Simulation summary

compound, symmetry, system, observed, method, remark, result
cubic stannic oxide, Pa-3, at 4 GPa, SnO2 (P42/mnm) at ambient pressure: volume 11.92 Å³/atom (diffraction), MACE-MPA-0 (machine-learned potential), -, volume 11.2 Å³/atom
hafnium zirconium niobium selenide (Hf2ZrNbSe8), P-4m2, -, -, r2SCAN meta-GGA, doubtful, density of states within about 0.4 eV of the Fermi level 0.331 states/eV per atom
manganese silicide (Mn5Si3), P63/mcm, -1.5% biaxial strain in the (0001) plane, unstrained Mn5Si3 (P63/mcm): volume 12.38 Å³/atom (diffraction), DFT (PBEsol), -, volume 10.7 Å³/atom
thallium indium phosphide (TlInP2), R3m, -, -, MACE-MPA-0 (machine-learned potential), -, elastic constant C44 17.99 GPa; Poisson's ratio (Hill average) 0.353; longitudinal speed of sound in a polycrystal 3.965 km/s; transverse speed of sound in a polycrystal 1.892 km/s; elastic Debye temperature 210.5 K
InAlNSb, P3m1, -, -, r2SCAN+SOC, doubtful: it includes the strain energy of another functional's geometry, formation energy -0.09 eV/atom
ordered Hf0.5Zr0.5GeO4, I-4, +1% uniaxial strain along [110], -, PET-MAD-S 1.6 (machine-learned potential), -, volume 10.4 Å³/atom
hexagonal yttrium(III) oxide, P-3m1, -, "Y2O3 (cubic, Ia-3): band gap 5.6 eV", HSE06 hybrid DFT, -, theoretical band gap 5.81 eV
titanium vanadium gallium germanide (Ti3V3GaGe), R3, -, -, r2SCAN meta-GGA, -, density of states within about 0.2 eV of the Fermi level 1.510 states/eV per atom
ordered Cs0.5K0.5Br0.5I0.5, P4mm, -, -, GW (G0W0@PBE), -, theoretical smallest direct gap 6.213 eV
lanthanum lutetium oxide, P3m1, -, -, WC, -, hole mass (harmonic mean over directions) 0.987 m_e
ordered Sn0.5Ge0.5S, -, "isolated sheet, +1.5% uniaxial strain in its plane, at right angles to a shortest lattice vector", -, HSE06@PBE, -, ionization energy 5.11 eV
AuAgSn2 intermetallic, Imm2, -, -, DFT (PBEsol), -, density of states at the Fermi level 0.331 states/eV per atom
α-quartz germanium oxide, P3121, -, "volume 13.54 Å³/atom (298 K, diffraction)", rigid-ion Morse (force field), -, volume 16.6 Å³/atom
Re1 S1 Te3 V1, P3m1, at 4 GPa, -, PBE+D3(BJ), -, density of states within about 0.2 eV of the Fermi level 0.604 states/eV per atom
B2 MgLi, Pm-3m, -, -, DFT (PBEsol), -, density 1.300 g/cm³; mean distance to the nearest neighbour 2.959 Å; lattice constant a 3.417 Å; mean distance from the Li site to its 8 nearest neighbours 2.959 Å
ordered PbHf0.5Ti0.5O3, Amm2, -, -, DFT (PBE), -, lowest optical phonon at the zone centre (negative if imaginary) -35.97 cm⁻¹; mean electronic relative permittivity 6.320; long-wavelength refractive index (mean over directions) 2.514
ordered Si2.5Ge0.5N4, Cc, +2% biaxial strain in the (001) plane, -, r2SCAN meta-GGA, doubtful, energy relative to the unstrained cell 12.36 meV/atom
ordered HgS0.5Te0.375Se0.125, P3m1, -, -, DFT (PBEsol), doubtful: it includes the strain energy of another functional's geometry, formation energy -0.15 eV/atom
ordered Nb0.5Ta0.5Si, Pmm2, at 2.5 GPa, -, r2SCAN meta-GGA, -, lattice constant a 4.625 Å; lattice constant b 7.480 Å; lattice constant c 7.118 Å; density 8.902 g/cm³; mean distance to the nearest neighbour 2.579 Å; mean distance from the Nb site to its 12 nearest neighbours 2.825 Å
AlNbO4, P-4m2, -, -, AM05, -, volume 9.8 Å³/atom
ScBi2FeO6, R3, -, -, PET-OMat-S (machine-learned potential), without LO-TO splitting, highest zone-center phonon frequency 632 cm-1
ZrNbMn intermetallic, Imma, +1.6% uniaxial strain along [001], -, SCAN, -, net magnetic moment 0.31 μB/atom
iridium platinum nickel silicide (Ir2PtNiSi4), Pm, -, -, LAK, doubtful: it includes the strain energy of another functional's geometry, formation energy -0.63 eV/atom
Ge2 Pd6 Si1, P3, +2.4% biaxial strain in the (0001) plane, -, DFT (PBE), doubtful, energy relative to the unstrained cell 3.547 meV/atom